Computed values

cubic TaN / DFT-LDA / electronic density of states near the Fermi level (within about 0.2 eV) 0.370 states/eV per atom / mean Fermi velocity ⟨v_F⟩ 10.31 10⁵ m/s
Hf₃NbS₈ (P2/m) / r²SCAN+D3(BJ) / cell parameter a 6.170 Å / cell parameter along the b axis 3.549 Å / lattice constant c 11.72 Å / volumetric mass density 5.724 g cm⁻³ / mean distance to the closest neighbouring atom 2.511 Å / conventional-cell β 90.17 degrees
ThSi (P6₃/mmc), [0001] axis strained by +3%, remaining dimensions unchanged / DFT (PBEsol) / lowest zone-center optical phonon frequency (negative if imaginary) 60.73 cm-1
TaPtAs2Br2 (Pm), +0.5% uniaxial strain along [010] / PBE+D3(BJ) / cell parameter a 5.901 Å / cell parameter along the b axis 3.277 Å / lattice constant c 7.463 Å / volumetric mass density 8.488 g cm⁻³ / mean distance to the closest neighbouring atom 2.580 Å / minimum first-shell distance around Ta 2.612 Å
Pt₂LiZn (P4/mmm) / DFT (PBEsol) / electronic density of states near the Fermi level (within about 0.2 eV) 0.249 states/eV per atom / mean Fermi velocity ⟨v_F⟩ 7.994 10⁵ m/s
rhombohedral PbZrO₃ (R3m) / DFT (PBEsol) / formation enthalpy -2.60 eV/atom
VW₂CN₂ (Cm), (010) plane strained biaxially by -1.5% / DFT (PBEsol) / cell parameter a 7.283 Å / cell parameter along the b axis 2.865 Å / lattice constant c 5.538 Å / volumetric mass density 13.49 g cm⁻³ / mean distance to the closest neighbouring atom 2.095 Å / minimum first-shell distance around C 2.101 Å
cinnabar-type HgTe, (0001) plane strained biaxially by +1% / DFT-LDA (remark: doubtful: it relaxed to a cell whose proportions differ from the given one's by over 8%) / cell volume per atom 26.9 Å³ per atom [observed: unstrained HgTe (F-43m): volume = 33.70 Å³/atom (diffraction)]
PdSe₂ (Pa3̄) / r2SCAN meta-GGA / electronic density of states near the Fermi level (within about 0.4 eV) 0.540 states/eV per atom / G_H 15.32 GPa / Young's modulus E in the Hill approximation 43.54 GPa / second-order elastic constant C11 99.97 GPa / second-order elastic constant C12 87.60 GPa / second-order elastic constant C44 27.66 GPa
AgInS2 (I-42d), on the lattice of AgGaS2 / HSE06@PBE / calculated electronic band gap 1.57 eV [observed: unstrained AgInS2 (I-42d): band gap = 1.87 eV (300 K)]
CuCdZnO3 (Imm2) / DFT (PBE) (remark: doubtful) / electronic density of states near the Fermi level (within about 0.2 eV) 0.116 states/eV per atom / spin polarization near E_F -56.07 %
Cd3Hg2S4Se (R3m) / Stillinger-Weber (force field) / G_H 31.68 GPa / Young's modulus E in the Hill approximation 81.16 GPa / second-order elastic constant C11 107.9 GPa / second-order elastic constant C12 40.44 GPa / second-order elastic constant C13 37.14 GPa / second-order elastic constant C33 110.6 GPa
ZrPtSi₂ (Pmn2₁) / DFT-LDA / cell volume per atom 15.2 Å³ per atom
ordered Cd₀.₅Zn₀.₅Te (P3m1), (0001) plane strained biaxially by +1% / PET-MAD-S 1.6 (machine-learned potential) / energy difference ΔE with respect to the unstrained lattice 1.421 meV/atom / half-trace of the in-plane stress tensor (compression negative) 0.714 GPa
Hf2NbSiO8 (P-4m2), at 1.5 GPa / DFT (PBE) / cell volume per atom 10.7 Å³ per atom
TiSi₃C₄ (Pmm2) / GFN1-xTB (tight binding) / lowest zone-center optical phonon frequency (negative if imaginary) -358.3 cm-1